manganese(II) orthosilicate (Fddd, No. 70), element: Mn by PBEsol+U+V (U and V by linear response) => largest moment of an atom by PBEsol+U+V 4.16 μB
HgPd2F6 (Pmn21) by r2SCAN => density 6.50 g/cm³, energy above competing phases 51 meV/atom, cohesive energy 2.98 eV/atom
LiNiS$_2$ (I$\bar{4}$2d, No. 122) by r2SCAN linear response, Monte Carlo => Néel temperature by linear response 473 K
VO (C2/m), double counting: fixed, kelvin: 600 by PBEsol+DMFT at 600 K with a fixed double counting, paramagnetic => paramagnet's gap by DMFT 0.0 eV, mass enhancement by DMFT 3.4, electronic heat capacity coefficient γ by DMFT, per formula unit 19.6 mJ/(mol K²), paramagnet's largest lasting local moment along one axis by DMFT 1.5 μB, largest instantaneous local moment along one axis by DMFT 2.16 μB
Hg3Al2Te6 (C2) by r2SCAN+rVV10 => computed band gap 0.9 eV
LaGeTe (P4/nmm, No. 129) by PBE => formation energy -0.9 eV per atom
SrMgTiO4 (P21/m) by r2SCAN => net magnetic moment 0.0 μB per atom
CsCu$_5$Se$_3$ (Pmma, No. 51) by HSE06 => net magnetic moment 0.0 μB per atom
CoPa$_2$O$_6$ (C2/m, No. 12) by r2SCAN+U => volume 12 Å³ per atom
Bi$_4$O$_7$ (P2$_1$, No. 4) by r2SCAN => computed band gap 1.1 eV [measured: Bi4O7 (P-1): band gap = 1.82 eV (powder, UV-vis diffuse reflectance)]
RbGe$_2$Br$_5$ (Ama2, No. 40) by r2SCAN+rVV10 => computed band gap 2.5 eV
manganese monosulfide (Pm$\bar{3}$m, No. 221) by r2SCAN => computed band gap 0.0 eV
TlTiSe$_2$ (R3m, No. 160) by r2SCAN+rVV10 (remark: the magnetic order is undecided) => largest atomic moment 0.40 μB, magnetisation 0.06 T, size of the spin polarisation at Fermi level 50 %, lead of parallel spins over the best other order 0.6 meV per magnetic atom
Lu(OH)2Cl (P21/m) by G0W0 from r2SCAN => computed excess of the least direct gap over the band gap by G0W0, before the exciton 0.00 eV
NdRu2Si2 (I4/mmm) by PBE (remark: 4f moments left out) => net magnetic moment 0.0 μB per atom [measured: NdRu2Si2 (phase not stated): saturation moment per atom = 0.56 μB (along c, 4.2 K, magnetization curves)]
Y$_3$TiBi$_5$ (P6$_3$/mcm, No. 193) by r2SCAN => net magnetic moment 0.0 μB per atom
ScCuSi (Pnma) by r2SCAN => volume 16 Å³ per atom
Fe3Pd (P63/mmc) by r2SCAN => largest atomic moment 3.09 μB, magnetisation 2.07 T, size of the spin polarisation at Fermi level 67 %, lead of parallel spins over the best other order 62 meV per magnetic atom
PtRh2O4 (P21/c) by r2SCAN => volume 11 Å³ per atom
Mg$_3$SbAs (R3m, No. 160) by r2SCAN+rVV10 => net magnetic moment 0.0 μB per atom
octalithium plumbate (R$\bar{3}$, No. 148) by PBE => formation energy -1.7 eV per atom
MgCoNi (Imma), double counting: fixed, kelvin: 600 by PBEsol+DMFT at 600 K with a fixed double counting, paramagnetic => paramagnet's gap by DMFT 0.0 eV, mass enhancement by DMFT 2.0, largest instantaneous local moment along one axis by DMFT 1.51 μB
MnOF (P4$_1$2$_1$2, No. 92) by HSE06 => computed band gap 2.6 eV
thallium bismuth ditelluride (R$\bar{3}$m, No. 166) by PBE => net magnetic moment 0.0 μB per atom
NpGa6 (I4/mcm) by r2SCAN => formation energy -0.3 eV per atom
TlRhZrS4 (C2/c) by r2SCAN+rVV10 => formation energy -1.0 eV per atom
Zn(SCN)$_2$ (I$\bar{4}$, No. 82) by r2SCAN => net magnetic moment 0.0 μB per atom
Ta$_3$NiSe (P4/nmm, No. 129) by r2SCAN+rVV10, from the Fermi surface => mean plasma frequency 3.24 eV
Ag$_2$TcI$_6$ (P$\bar{3}$1m, No. 162) by r2SCAN+rVV10 => computed least direct gap 0.65 eV
iron(III) vanadate (Cmcm, No. 63) by PBE => largest atomic moment 3.61 μB, magnetisation 0.00 T, lead of parallel spins over the best other order -112 meV per magnetic atom [measured: FeVO4 (P-1): ordered moment = 4.51 μB (for Fe, the largest of three sites, along the ellipse's major axis, at 2 K, by neutron diffraction)]
2H-molybdenum(IV) telluride (P6$_3$/mmc, No. 194) by r2SCAN => bulk modulus 27 GPa [measured: bulk modulus = 39.41 GPa (powder, synchrotron X-ray diffraction in a diamond anvil cell)]
Ta$_4$SbAs$_3$ (Pmm2, No. 25) by r2SCAN => density 12.14 g/cm³, energy above competing phases 86 meV/atom, cohesive energy 5.81 eV/atom, states at Fermi level 0.10 per eV per atom